{"compound": "Ba5Bi2O9Cl2", "space_group": "R-3m", "method": "r2SCAN meta-GGA", "average volume per atom [Å3/atom]": 22}
{"compound": "CuYSeS", "space_group": "P2₁/c, #14", "method": "r2SCAN+D4", "enthalpy of formation [eV atom⁻¹]": -1.5}
{"compound": "CaIn2S4", "space_group": "Imma", "method": "r2SCAN meta-GGA", "enthalpy of formation [eV atom⁻¹]": -1.2}
{"compound": "BPS₄", "space_group": "P-43n, #218", "method": "r2SCANh", "calculated E_gap [eV]": 3.9, "experiment": "BPS4 (alloy, Ibam): band gap = 3.3 eV (UV-vis-NIR spectroscopy)"}
{"compound": "SnMn₂N₄", "space_group": "Fd-3m, #227", "method": "r2SCAN meta-GGA", "net spin moment [μB per atom]": 0.0}
{"compound": "BaCu2TiSe4", "space_group": "P2/c", "method": "r2SCAN, quasi-harmonic to first order", "α_V/3 at 300 K (r2SCAN) [ppm/°C]": 15.8, "r²SCAN mean coefficient of linear thermal expansion (CLTE) between 300 and 1000 K [ppm/°C]": 16.2, "r2SCAN-calculated mean Grüneisen constant at 300 K": 1.18, "r2SCAN thermal pressure coefficient at 300 K [MPa/K]": 1.72}
{"compound": "AcICl₃", "space_group": "P2₁, #4", "method": "HSE06 hybrid DFT", "calculated E_gap [eV]": 2.4}
{"compound": "Ta₅Na₂S₁₂", "space_group": "P31m, #157", "method": "r2SCAN meta-GGA", "net spin moment [μB per atom]": 0.0}
{"compound": "AlTl₂RbF₆", "space_group": "Immm, #71", "method": "HSE06 hybrid DFT", "calculated minimum direct band gap [eV]": 5.84}
{"compound": "CeZnF6", "space_group": "R-3", "method": "r2SCAN+U", "net spin moment [μB per atom]": 0.0}
{"compound": "Ag₃K₂CsP₂", "space_group": "R-3m, #166", "method": "r2SCAN meta-GGA", "density ρ [g/cm3]": 4.47, "energy relative to competing phases [meV per atom]": -20, "cohesion energy [eV atom⁻¹]": 2.65}
{"compound": "VMnO₃-I", "method": "r2SCAN+U", "density ρ [g/cm3]": 4.82}